Simulation summary

[GGA-PBEsol] tetragonal ordered Ge2.5Si0.5N4 (I-4), neutral v_N (next to 2 Ge and 1 Si), 28-atom host supercell (remark: doubtful: the moment doesn't fit the electron count, so bands are partly filled on this k-mesh): total spin moment per cell = 0.579 μB, maximum atom-resolved spin moment = 0.123 μB
[DFT-LDA] HfZr2AlC4 (Pmmm), neutral Zr-on-Hf antisite, 32-atom cell, from the pure elements (remark: doubtful: it includes the strain energy of another functional's geometry): energy of formation = 0.09 eV
[PBE+D3(BJ)] hexagonal ordered GaSe0.5S0.5 (P6_3mc): atomic volume = 23.0 Å³/atom
[GGA-PBE] Ca4PAsI2 (C2/m): a = 15.20 Å, unit-cell edge length b = 4.355 Å, lattice parameter c = 7.548 Å, volumetric mass density = 3.504 g cm⁻³, mean nearest-neighbor separation = 3.003 Å, average distance from As to its 6 nearest neighbors = 2.918 Å
[PW91] rhombohedral GaAlO3 (R-3), (11-20) facet, 9.8 Å thick (remark: doubtful: it includes the strain energy of another functional's geometry): surface energy γ = 1.78 J/m2
[GGA-PBEsol] Ni (Fm-3m), (110) surface, 11.0 Å film: total magnetic moment per atom = 0.65 μ_B/atom
[DFT-LDA] hexagonal ZrN (P6_3/mmc): electronic DOS in a window of about ±0.2 eV centered on the Fermi energy = 0.253 states/eV per atom
[HSE] NaCl-type SnSe, (110) facet, 8.4 Å thick: ionization energy = 4.85 eV [experimental value: SnSe (orthorhombic (GeS-type, Pnma)): ionisation energy = 4.92 eV ((100) face, XPS secondary cut-off)]
[GGA-PBEsol] monoclinic YCI (C2/m), 2D form, 2 monolayers: electronic DOS in a window of about ±0.2 eV centered on the Fermi energy = 0.275 states/eV per atom
[GGA-PBEsol] Li2FeCoO4 (C2/m), (010) surface, 4.2 Å film: mean nearest-neighbor separation = 1.868 Å, separation of the film's two opposite outermost atomic planes = 2.790 Å, min. internuclear distance = 1.808 Å
[r²SCAN] tetragonal ordered In0.25Ga0.25Al0.5N (P-42m), neutral v_N, 32-atom host supercell: mean outward relaxation of the nearest neighbours around the defect = -0.012 Å, maximum atomic displacement in the host lattice = 0.410 Å
[PBE+D3] monoclinic ordered In2.5Al0.5NSb2 (Pm): E_f = 0.08 eV/atom
[DFT-LDA] orthorhombic ordered MoS1.5Se0.5 (Pmn2_1), neutral v_S (site 2 of 3), 24-atom host supercell: calculated energy of the lowest unoccupied state relative to the highest occupied state = 0.077 eV
[DFT-LDA] monoclinic In2O3 (C2/m), (100) facet, 19.3 Å thick: calculated electronic band gap = 0.66 eV [experimental value: bulk In2O3 (bixbyite, Ia-3): band gap = 2.93 eV]
[GGA-PBEsol] K2NaAlF6 (Fm-3m), (110) surface, 8.6 Å film: calculated electronic band gap = 5.50 eV
[rev-vdW-DF2] trigonal NbMoS2Se2 (P3m1), Sb_Se (next to 3 Mo), site fraction 1/8 (remark: doubtful): electronic DOS in a window of about ±0.4 eV centered on the Fermi energy = 0.509 states/eV per atom